Computed values

Compound & Space group & Case & Theory & Remark & net magnetization [μB/atom] & lab value \\
\hline
TiCoAl2 & Fm-3m & - & DFT-PBEsol & - & 0.34 & - \\
Co & Fm-3m & - & DFT-r2SCAN & - & 1.84 & saturation moment per atom = 1.75 μB (fcc, 0 K) \\
FeCoNi & Imm2 & under uniaxial strain of +3% in the [010] direction & DFT (LDA) & doubtful & 1.37 & unstrained Fe0.333Co0.333Ni0.333 (alloy, Fm-3m): saturation moment per atom = 1.702 μB (5 K, SQUID magnetometry) \\
Eu$_4$CaO$_5$ & I4/m & - & PBE+U & - & 2.80 & - \\
BaCo$_3$Mn$_4$O$_{12}$ & Im$\bar{3}$ & - & DFT-r2SCAN & - & 1.05 & - \\
CrTe$_2$ & - & nanosheet, ΔL/L$_0$ = +4% along the in-plane direction orthogonal to a shortest lattice vector, other dimensions clamped & DFT-PBEsol & - & 0.80 & - \\
HfVO4 & I-4m2 & - & DFT-PBEsol & - & 0.17 & - \\
Cu$_2$Fe$_2$AsSb & #99 & - & DFT-PBEsol & - & 0.76 & - \\
MgCo$_2$O$_3$ & P3m1 & external pressure of 16 GPa & DFT-PBEsol & - & 0.85 & - \\
Co$_4$ZnGa$_{11}$ & P2/m & - & DFT-PBE & - & 0.00 & - \\
L12 PtFe$_3$ & - & - & DFT-r2SCAN & - & 2.27 & saturation moment per atom = 2.15 μB \\
ordered NaMnAs$_{0.5}$Sb$_{0.5}$ & P4mm & under uniaxial strain of -1.2% in the [110] direction & DFT-PBEsol & - & 0.00 & - \\
W$_3$Co$_3$Ge$_2$Si & P$\bar{6}$2m & - & DFT-PBEsol & - & 0.24 & - \\
VSnS$_4$ & - & nanosheet & DFT-PBEsol & - & 0.11 & - \\
Pb$_2$Ir$_2$O$_5$ & P4/mmm & - & DFT-PBEsol & - & 0.19 & - \\
Na$_2$FeO$_3$ & Cmc2$_1$ & +1% (001) biaxial strain & LDA+U & - & 0.00 & - \\
TiCo & Pm$\bar{3}$m & - & DFT-PBE & doubtful & 0.39 & - \\
CdFe$_2$O$_4$ & I4$_1$/amd & - & DFT-PBEsol & - & 0.00 & - \\
TiNb$_2$MoCo$_8$ & P$\bar{4}$m2 & -1% (100) biaxial strain & DFT-r2SCAN & doubtful & 1.07 & - \\
NiCd$_2$ZnSe$_4$ & Pm & - & DFT-PBEsol & - & 0.23 & - \\
CsMnBi & P4/nmm & in the RbMnBi lattice & LAK & - & 0.00 & - \\
Co2PdFe & P21/m & -2.25% biaxial strain in the (001) plane & DFT-r2SCAN & - & 1.71 & - \\
inverse trirutile Fe$_2$TeO$_6$ & - & ferromagnetic & r2SCAN+rVV10 & - & 0.67 & - \\
RuFeCTe & Pmn2$_1$ & - & DFT-PBE & - & 0.00 & - \\